Computed values

Crystal & Space group & Case & Method & Remark & Result & observed \\
\hline
β-Y2Si2O7 & C2/m & - & r2SCAN+D3(BJ) & - & mean atomic volume 13 Å3/atom & volume = 12.91 Å³/atom (100 K, diffraction) \\
PbSn2ZnS4 & Cm & +3% biaxial strain in the (100) plane & HSE06 & - & calculated E_gap 1.9 eV & - \\
D022-MgAl3 & I4/mmm & - & r2SCAN+rVV10 & - & mean atomic volume 17 Å3/atom & - \\
CdPdNiIn & F-43m & on the lattice of MgPdNiIn & BLYP & - & electronic DOS in a window of about ±0.2 eV centered on the Fermi energy 0.483 states/eV per atom; average electron speed at the Fermi level 7.655 10⁵ m/s; largest atomic spin magnetic moment 0.000 μ_B & - \\
Mg4ZrSnO8 & P2/m & - & SOGGA & - & bulk modulus B 142 GPa & - \\
VSbO5 & P4/nmm & - & PET-OMat-S+D3(BJ) (machine-learned potential) & - & mean atomic volume 14 Å3/atom & - \\
CuZn2Ga & Pmm2 & - & r2SCAN+SOC & - & calculated E_gap 0.0 eV & - \\
ordered Zr0.75Ti0.25S2 & R-3m & at 8 GPa & optB88-vdW & - & calculated E_gap 0.0 eV & - \\
ordered Ga0.75Al0.25As0.5P0.5 & Pmm2 & - & r2SCAN & - & calculated E_gap 1.6 eV & - \\
LuScO2S & P4mm & - & PBEsol & - & heat of formation -3.1 eV per atom & - \\
BeZnSn2As4 & I-42m & - & PET-OMAD-S (machine-learned potential) & without LO-TO splitting & highest optical phonon frequency at Γ 496 cm^-1 & - \\
Cu4TiTe3S & Cm & - & PET-OMAD-S (machine-learned potential) & - & transverse wave speed cT in a polycrystalline solid 2.118 km/s; ΘD (elastic) 254.5 K & - \\
AlRhF6 & R-3 & - & r2SCAN & - & heat of formation -2.8 eV per atom & - \\
NiPtB2 & I-4m2 & at 4.5 GPa & HSE06 & - & electronic DOS in a window of about ±0.2 eV centered on the Fermi energy 0.101 states/eV per atom & - \\
TiNbAl & P63/mmc & - & PET-MAD-S 1.6 (machine-learned potential) & - & mean atomic volume 17 Å3/atom & - \\
MgO2 & Cmcm & - & PBEsol & without LO-TO splitting & highest optical phonon frequency at Γ 897 cm^-1 & - \\
Sc2SnSb & R-3m & - & HSE06 & - & single-crystal elastic constant C13 57.22 GPa; single-crystal elastic constant C33 107.8 GPa; single-crystal elastic constant C44 50.61 GPa; Poisson's ratio νH in the Hill approximation 0.341; polycrystalline P-wave velocity 4.266 km/s; transverse wave speed cT in a polycrystalline solid 2.097 km/s & - \\
Ti3Zn2In & Cmmm & - & MACE-MPA-0 (machine-learned potential) & - & G_VRH 53.27 GPa; Young's modulus (Voigt–Reuss–Hill average) 137.6 GPa; Poisson's ratio νH in the Hill approximation 0.292; polycrystalline P-wave velocity 5.301 km/s; transverse wave speed cT in a polycrystalline solid 2.874 km/s; ΘD (elastic) 373.5 K & - \\
L21 GdCu2In & - & - & HSE12s & - & calculated E_gap 0.0 eV & - \\
WTiSiGe3 & C2 & - & r2SCAN+SOC & - & electronic DOS in a window of about ±0.4 eV centered on the Fermi energy 0.359 states/eV per atom & - \\
ordered Sc0.25In0.5Al0.25N & R3m & - & PBEsol & - & lowest zone-center optical phonon frequency (negative if imaginary) 104.0 cm^-1; ⟨ε∞⟩ 8.663; polarization-averaged long-wavelength refractive index 2.943 & - \\
CoAg4Sn & C2/m & - & PBEsol+SOC & - & electronic DOS in a window of about ±0.2 eV centered on the Fermi energy 0.731 states/eV per atom; largest atomic spin magnetic moment 1.558 μ_B; max. abs. orbital moment on a single atom 0.173 μ_B & - \\
InNiSn & P42/mmc & - & r2SCAN & - & electronic DOS in a window of about ±0.2 eV centered on the Fermi energy 0.404 states/eV per atom & - \\
V2Ni & Fmmm & - & r2SCAN & without LO-TO splitting & highest optical phonon frequency at Γ 298 cm^-1 & - \\